Computed values

[HISS] PtAg₂Cu₄ [R3m, No. 160], (11-20) face, film thickness 6.8 Å: theoretical band-gap energy = 0.00 eV
[PBEsol+DMFT] LaCu2O4 [I41/a]: theoretical band-gap energy = 0.00 eV
[HSE06 hybrid DFT] Co3Sn4 [R-3m], (10-11) surface, 10.3 Å film: theoretical band-gap energy = 0.00 eV
[HSEsol] La₃RhSe₂ [I4/mmm, No. 139]: theoretical band-gap energy = 0.00 eV
[HISS] Mn₆Co₅Ni [Immm, No. 71], (001) face, film thickness 6.0 Å: theoretical band-gap energy = 0.00 eV
[HSE06 hybrid DFT] SrBiCuS3 [Cmcm] (remark: doubtful: the k-points may have missed a band edge, or a crossing of bands): theoretical band-gap energy = 2.46 eV
[HSE06+D3(BJ)] ordered Ta₂CSe₁.₅S₀.₅ [Pm, No. 6]: theoretical band-gap energy = 0.00 eV
[HSE06 hybrid DFT] BaY₂O₂ [I4/mmm, No. 139], (101) face, film thickness 7.7 Å: theoretical band-gap energy = 0.00 eV
[HSE06 hybrid DFT] Ti₂Te₃ [C2/m, No. 12], (001) face, film thickness 17.3 Å: theoretical band-gap energy = 0.44 eV
[HSE03+SOC] BaCa₂Sn [Cmcm, No. 63], (001) face, film thickness 13.5 Å: theoretical band-gap energy = 0.00 eV
[HSE06 hybrid DFT] Pd₄Au₃Al [I4/mmm, No. 139]: theoretical band-gap energy = 0.00 eV
[HSE06 hybrid DFT] ordered Sc₀.₅Al₀.₅N, slab cut parallel to the (001) plane, film thickness ~8 Å, {100}-oriented with respect to the parent cubic axes, Ga in place of the outermost Sc: theoretical band-gap energy = 1.65 eV
[DD-RSH-CAM] Li₂AgAsSe₄ [I-42m, No. 121]: theoretical band-gap energy = 1.75 eV
[WC] MgScHfFe [P4mm, No. 99], (110) face, film thickness 6.5 Å: theoretical band-gap energy = 0.00 eV
[MS-PBEl] MnAl (manganese aluminum), slab cut parallel to the (100) plane, slab thickness of about 8 Å, indexed in the ordered cell, Al atoms nearest the surface replaced with Ga: theoretical band-gap energy = 0.00 eV
[r2SCAN+rVV10] Sr₇PbO₈ [Fm-3m, No. 225]: theoretical band-gap energy = 3.03 eV
[HSE06 hybrid DFT] LaGa2Al4 [Cmmm], (100) surface, 8.5 Å film: theoretical band-gap energy = 0.00 eV
[OFR2] La2PtGa [P21/m]: theoretical band-gap energy = 0.00 eV
[HSE06 hybrid DFT] ordered PtTe₀.₅Se₀.₅ [P-6m2, No. 187]: theoretical band-gap energy = 0.00 eV
[SG4] UMoC2 [Pnma], (001) surface, 11.0 Å film: theoretical band-gap energy = 0.00 eV
[HSE06 hybrid DFT] FePt₂ [P-62m, No. 189], (10-10) face, film thickness 12.7 Å: theoretical band-gap energy = 0.00 eV
[HSE06 hybrid DFT] Ta₂Ni₅ [Ibam, No. 72], (110) face, film thickness 11.0 Å: theoretical band-gap energy = 0.00 eV
[r2SCAN+rVV10] Zr₃FeAl₃Si₂ [P-62m, No. 189], (10-10) face, film thickness 5.7 Å: theoretical band-gap energy = 0.00 eV
[HSEsol+SOC] CuBiO₃, slab cut parallel to the (001) plane, slab thickness of about 13 Å, indexed in the ordered cell, Bi atoms nearest the surface replaced with P: theoretical band-gap energy = 0.93 eV
[r2SCAN+D3(BJ)] GaAl4P4As [Imm2]: theoretical band-gap energy = 1.68 eV
[HSEsol] VCu₃O₆ [Cmc2₁, No. 36], (100) face, film thickness 7.9 Å: theoretical band-gap energy = 2.06 eV
[BLYP] CuPd₅Au₆In₄ [Fmmm, No. 69]: theoretical band-gap energy = 0.00 eV
[r2SCAN meta-GGA] In₂AlBSb₄ [Cm, No. 8]: theoretical band-gap energy = 0.00 eV
[HSE06 hybrid DFT] MnGe (manganese monogermanide) [P6/mmm, No. 191], (10-11) face, film thickness 10.8 Å: theoretical band-gap energy = 0.00 eV [observed: bulk MnGe (P213): band gap = 0 eV (a metal, no gap)]
[GGA-PBEsol] V₂TiO₅ [Cmcm, No. 63], (001) face, film thickness 14.6 Å: theoretical band-gap energy = 0.00 eV
[HSE06 hybrid DFT] LaBiO₄, slab cut parallel to the (001) plane, approximately 10 Å thick, indexed in the unit cell of the ordered structure: theoretical band-gap energy = 1.92 eV
[GGA-PBEsol] CdZn₂SSe₂ [Cm, No. 8]: theoretical band-gap energy = 1.10 eV